Crystal, Symmetry, Case, Method, Remark, Result, experimental value
CuO, P42/mmc, -, BLYP, -, density of states within about 0.2 eV of the Fermi level 0.549 states/eV per atom; mean Fermi velocity 2.985 10⁵ m/s, -
4H-Ag, P63/mmc, -, GFN1-xTB (tight binding), -, elastic constant C44 23.34 GPa, -
PdTe₂, "P3̄m1, trigonal", -, PBE+D3(BJ), -, density 8.400 g/cm³; mean distance to the nearest neighbour 2.710 Å; lattice constant a 4.045 Å; lattice constant c 5.045 Å; mean distance from the Pd site to its 6 nearest neighbours 2.710 Å, "density = 8.3 g/cm³ (Cd(OH)2 (C6) type, single crystal, X-ray density), a = 4.037, c = 5.126 Å (Cd(OH)2 type, 293 K, X-ray powder diffraction)"
KBiHf₂O₆, "Amm2, orthorhombic", -, DFT-PBEsol, -, calculated band gap 3.51 eV, -
cubic perovskite LaAlO₃, -, (111) plane strained biaxially by -1%, DFT-PBE, -, calculated smallest direct gap 3.575 eV, "unstrained LaAlO3 (R-3c): band gap = 5.6 eV (single crystal, optical measurement)"
ScNi₅, "P6/mmm, hexagonal", -, RPBE, -, density of states within about 0.2 eV of the Fermi level 0.969 states/eV per atom; spin polarisation near the Fermi level -40.06 %; largest spin moment on one atom 0.413 μB, -
RuRhAgAl, "F4̄3m, cubic", -, DFT-PBE, -, "elastic constant C44 97.29 GPa; Drude plasma energy (mean over directions) 4.246 eV; resistivity times mean free path, ρλ (mean over directions) 8.694 10⁻¹⁶ Ω m²; Poisson's ratio (Hill average) 0.353; longitudinal speed of sound in a polycrystal 5.218 km/s; transverse speed of sound in a polycrystal 2.486 km/s", -
ScOs2, P63/mmc, +1% uniaxial strain along [1-100], DFT-r2SCAN, -, density of states within about 0.4 eV of the Fermi level 0.849 states/eV per atom, -
fluorite-type PtAl₂, "Fm3̄m, cubic", -, DFT (LDA), -, volume 16.9 Å³ per atom, volume = 17.20 Å³/atom (diffraction)
WSTe, "R3m, rhombohedral", (0001) plane strained biaxially by -0.5%, optB88-vdW, -, "energy relative to the unstrained cell 0.730 meV/atom; mean in-plane stress, positive in tension -1.057 GPa", -
Zr₂SeS, "Imm2, orthorhombic", -, DFT-r2SCAN, -, density 6.403 g/cm³; mean distance to the nearest neighbour 2.684 Å; lattice constant a 3.517 Å; lattice constant b 7.102 Å; lattice constant c 6.094 Å; mean distance from the Zr site to its 6 nearest neighbours 2.698 Å, -
NaMnO2, P-1, -, r2SCANh, -, net magnetic moment 0.00 μB per atom, -
Ca₃P₂As₄I₄, "P3m1, trigonal", -, AM05, -, density of states within about 0.4 eV of the Fermi level 0.564 states/eV per atom, -
TiSi₃O₈, "P4̄m2, tetragonal", -, DFT-PBEsol, doubtful, mean electron effective mass 3.25 electron masses, -
InLiO, "P4/mmm, tetragonal", -, DFT-PBEsol, -, lowest optical phonon at the zone centre (negative if imaginary) 84.39 cm⁻¹, -
AuCdVF6, P-31c, -, DFT-r2SCAN, -, largest spin moment on one atom 1.910 μB, -
KH₂PO₃S, "Cm, monoclinic", (100) plane strained biaxially by +2%, rSCAN, -, mean electron effective mass 0.46 electron masses, -
α-Si₃N₄, -, (101̄0) plane strained biaxially by -1.6%, DFT-PBE, -, calculated smallest direct gap 4.541 eV, "unstrained Si3N4 (P31c): optical gap = 5.6 eV (powder, diffuse reflectance edge)"
TiSi₆C₇, "R3m, rhombohedral", -0.75% [0001] uniaxial strain, DFT-PBEsol, -, lattice constant a 3.107 Å; lattice constant c 53.43 Å; density 3.351 g/cm³; mean distance to the nearest neighbour 1.890 Å; shortest distance from C to its first shell of neighbours 1.869 Å; longest distance from C to its first shell of neighbours 2.042 Å, -
CaPd₅, "P6/mmm, hexagonal", -, DFT (LDA), -, lowest optical phonon at the zone centre (negative if imaginary) 50.82 cm⁻¹, -
Ba₂CoMoO₆, "Fm3̄m, cubic", under 4.5 GPa, DFT-PBE, -, volume 13.0 Å³ per atom, Ba2CoMoO6 (Fm-3m) at ambient pressure: volume = 13.22 Å³/atom (diffraction)
Zr₂TiSiO₈, "Cmm2, orthorhombic", -, PBE0, -, calculated band gap 4.49 eV, -
Sb2Ga3AlP6, P1, -, PET-OMat-S (machine-learned potential), without LO-TO splitting, highest zone-center phonon frequency 402 cm⁻¹, -
cubic SrNbO₃, -, -, AM05, -, volume 13.0 Å³ per atom, SrNbO3 (Pnma): volume = 13.07 Å³/atom (diffraction)